Computed values

* Fe₅Si₇ [I4mm], (001) biaxial strain, ε = -3%: DFT-r2SCAN (remark: doubtful) volume 12.2 Å³/atom
* mawsonite SnFe₂Cu₆S₈, (001) biaxial strain, ε = +3%: DFT-r2SCAN (remark: not the ground state) volume 18.4 Å³/atom [expt.: unstrained SnFe2Cu6S8 (P-4m2): volume = 18.22 Å³/atom (diffraction)]
* HfZr2VN4 [C2]: MACE-MPA-0 (machine-learned potential) (remark: without LO-TO splitting) highest zone-center phonon 559 cm-1
* Ti6AlPb [P-6m2]: DFT-HSE06 (remark: doubtful: it includes the strain energy of another functional's geometry) formation energy -0.17 eV/atom
* PdFe₅Pt₂ [Imm2], using the Mn₂Fe₅Pd cell parameters: DFT-HSE06 density of states within about 0.2 eV of the Fermi level 0.448 states/eV per atom, spin polarisation near the Fermi level -53.47 %, largest spin moment on one atom 3.066 μB
* FeLiBr₂I₂ [C2], ε_biax = +1.5% in the (001) plane, all other strains zero: DFT-HSE06 electron effective mass 7.74 m_e
* Ru₂Pu [P6₃/mmc]: DFT (LDA) formation energy -0.15 eV/atom
* Ca₂GeS₄ [P2₁/m]: DFT-HSE06 calculated band gap 3.31 eV